Computed values

With PET-OMAD-S (machine-learned potential), we obtain for δ2-MoN (-4.5% uniaxial strain parallel to [1-100]) a softest optical mode frequency at q = 0 (negative if unstable) of 171.4 cm^-1.
With GGA-PBEsol, we obtain for Al2Cu (P-3m1) (+1% uniaxial strain along [1-100]) a softest optical mode frequency at q = 0 (negative if unstable) of 159.6 cm^-1.
With revPBE+D3(BJ), we obtain for InAlPSb (Pmm2) a softest optical mode frequency at q = 0 (negative if unstable) of 59.27 cm^-1.
Calculations on Pb7 Se6 Te1 (C2/m) with PET-OMat-S (machine-learned potential) yield a softest optical mode frequency at q = 0 (negative if unstable) of 18.87 cm^-1.
Calculations on 2H-PbI2 (P-3m1) (+3% biaxial strain in the (0001) plane) with rev-vdW-DF2 yield a softest optical mode frequency at q = 0 (negative if unstable) of 54.73 cm^-1.
With SevenNet-l3i5 (machine-learned potential), we obtain for Al1 Ga1 O3 (R3c) a softest optical mode frequency at q = 0 (negative if unstable) of 172.0 cm^-1.
With PBE+D3(BJ), we obtain for ordered In0.5Ga0.5Se0.5Te0.5 (R3m) (+1.5% equibiaxial strain in (0001)) a softest optical mode frequency at q = 0 (negative if unstable) of 40.42 cm^-1.
With PET-OMAD-S (machine-learned potential), we obtain for B1 Ga1 In1 Sb3 (P3m1) a softest optical mode frequency at q = 0 (negative if unstable) of 20.36 cm^-1.
With LDA, we obtain for Sc2 Se2 Te1 (R3m) a softest optical mode frequency at q = 0 (negative if unstable) of 63.33 cm^-1.
With SevenNet-0 (machine-learned potential), we obtain for Cd3 S1 Se2 (I-4m2) a softest optical mode frequency at q = 0 (negative if unstable) of 41.93 cm^-1.
As measured, unstrained Si2N2O (Cmc21) has a refractive index of 1.74 (at 589 nm, least principal value). With GGA-PBEsol, we obtain for Si2N2O (Cmc21) (+2% biaxial strain in the (100) plane) a softest optical mode frequency at q = 0 (negative if unstable) of 151.7 cm^-1, an average electronic part of the relative permittivity of 3.385 and a long-wavelength refractive index n∞ averaged over polarisation directions of 1.840.
With MACE-MPA-0 (machine-learned potential), we obtain for Bi1 K4 O5 P1 (Amm2) a softest optical mode frequency at q = 0 (negative if unstable) of -55.41 cm^-1.
Calculations on 1T-PtSe2 (P-3m1) ((0001) biaxial strain, ε∥ = -3%, ε⊥ = 0) with rev-vdW-DF2 yield a softest optical mode frequency at q = 0 (negative if unstable) of 168.5 cm^-1.
With Tersoff (force field), we obtain for ordered Ge0.875Si0.125 (P3m1) (-2.25% strain along [11-20], no Poisson relaxation) a softest optical mode frequency at q = 0 (negative if unstable) of 75.03 cm^-1.
With GGA-PBE, we obtain for marcasite FeTe2 (Pnnm) (-1% uniaxial strain along [010]) a softest optical mode frequency at q = 0 (negative if unstable) of 111.3 cm^-1.
Calculations on SnSi3 (R3m) with GGA-PBE yield a softest optical mode frequency at q = 0 (negative if unstable) of 76.72 cm^-1.
Calculations on a sheet of TaWS4 with PET-MAD-S 1.6 (machine-learned potential) yield a softest optical mode frequency at q = 0 (negative if unstable) of 116.5 cm^-1.
Calculations on Cd1 S1 Se2 Sn2 (P3m1) with PET-OMAD-S (machine-learned potential) yield a softest optical mode frequency at q = 0 (negative if unstable) of 58.72 cm^-1.
Calculations on Be (P63/mmc) (-0.8% equibiaxial strain in (0001)) with optB86b-vdW yield a softest optical mode frequency at q = 0 (negative if unstable) of 466.0 cm^-1.
Calculations on Fe2 Mn1 Si1 (Fm-3m) with GGA-PBEsol yield a softest optical mode frequency at q = 0 (negative if unstable) of 252.1 cm^-1.
Calculations on TiSiO4 (F-43m) with SevenNet-l3i5 (machine-learned potential) yield a softest optical mode frequency at q = 0 (negative if unstable) of 30.29 cm^-1.
Calculations on Co2 Ta1 (Fd-3m) with GGA-PBEsol yield a softest optical mode frequency at q = 0 (negative if unstable) of -66.57 cm^-1.
With PET-OMat-S (machine-learned potential), we obtain for ordered In0.5Ga0.5As0.5Sb0.5 (Pmm2) a softest optical mode frequency at q = 0 (negative if unstable) of 49.39 cm^-1.
Calculations on Ti (P6/mmm) (at 8 GPa) with MEAM (force field) yield a softest optical mode frequency at q = 0 (negative if unstable) of 61.76 cm^-1.